Computed values

Calculations on ScInN2 (R-3m) (-2.25% uniaxial strain along [0001], other dimensions held) with GGA-PBEsol (remark: without LO-TO splitting) yield a highest phonon wavenumber at q = 0 (without LO–TO splitting) of 597 cm^-1. Calculations on SnSi7C8 (Pm) (+4.5% shear strain between [010] and [001]) with r²SCAN (remark: without LO-TO splitting) yield a highest phonon wavenumber at q = 0 (without LO–TO splitting) of 927 cm^-1. Calculations on ordered InCl0.75Br0.25 (P4/mmm) with GGA-PBEsol (remark: without LO-TO splitting) yield a highest phonon wavenumber at q = 0 (without LO–TO splitting) of 163 cm^-1. With GFN1-xTB (tight binding), we obtain for hexagonal-diamond Ge (P63/mmc) (+2.4% uniaxial strain along [11-20]) (remark: without LO-TO splitting) a highest phonon wavenumber at q = 0 (without LO–TO splitting) of 229 cm^-1. As measured, unstrained Ge (4-layer polytype, P63/mmc) has a highest zone-centre phonon of 299 cm⁻¹ (powder, Raman).